trigonal CsPtO6I (P312) was studied in DFT-r2SCAN, where its density equals 5.711 g/cm³, its mean distance to the nearest neighbour equals 2.050 Å, its lattice constant a equals 5.193 Å, its lattice constant c equals 6.858 Å and its mean distance from the Cs site to its 6 nearest neighbours equals 3.040 Å.
Within DFT-r2SCAN, Zr3NiN (Cmcm) is found to have a density of 7.123 g/cm³, a mean distance to the nearest neighbour of 2.355 Å, a lattice constant a of 3.311 Å, a lattice constant b of 11.09 Å, a lattice constant c of 8.795 Å and a mean distance from N to its 6 nearest neighbours of 2.286 Å.
monoclinic Sc2CoRu2Ir (C2/m) was studied in DFT-r2SCAN, where its density equals 9.602 g/cm³, its mean distance to the nearest neighbour equals 2.631 Å, its lattice constant a equals 8.696 Å, its lattice constant b equals 4.998 Å, its lattice constant c equals 5.038 Å and its β of the conventional cell equals 120.9 °.
Within DFT-r2SCAN, rhombohedral V2AlC (vanadium aluminum carbide) (R3m) is found to have a density of 4.941 g/cm³, a mean distance to the nearest neighbour of 2.186 Å, a lattice constant a of 2.882 Å, a lattice constant c of 19.75 Å and a shortest distance from V to another atom of 2.005 Å. As measured, V2AlC (P63/mmc) has a density of 4.81 g/cm³ (polycrystal).
monoclinic Nb6Pt3Cu2Ni (C2/m) was studied in DFT-r2SCAN, where its density equals 11.93 g/cm³, its mean distance to the nearest neighbour equals 2.753 Å, its lattice constant a equals 9.785 Å, its lattice constant b equals 5.521 Å, its lattice constant c equals 6.848 Å and its β of the conventional cell equals 91.78 °.
α-germanium monoselenide was studied in r2SCAN+rVV10, where its density equals 5.298 g/cm³, its mean distance to the nearest neighbour equals 2.555 Å, its lattice constant a equals 11.01 Å, its lattice constant b equals 3.804 Å, its lattice constant c equals 4.538 Å and its mean distance from the Ge site to its 3 nearest neighbours equals 2.559 Å. Experimentally, GeSe (Pnma) has a density of 5.6 g/cm³ and a = 10.84 Å (orthorhombic layered alpha phase, powder, Pnma setting, X-ray diffraction reference card, on the paper's own axes).
tetragonal Fe7NiN2 (I4/mmm) was studied in DFT-r2SCAN, where its density equals 7.346 g/cm³, its mean distance to the nearest neighbour equals 2.031 Å, its lattice constant c equals 7.394 Å and its mean distance from the Ni site to its 2 nearest neighbours equals 1.825 Å.
C7Si9 (R3m) was studied in DFT-r2SCAN, where its density equals 3.143 g/cm³, its mean distance to the nearest neighbour equals 1.902 Å, its lattice constant a equals 2.828 Å, its lattice constant c equals 77.11 Å and its mean distance from the C site to its 4 nearest neighbours equals 1.734 Å.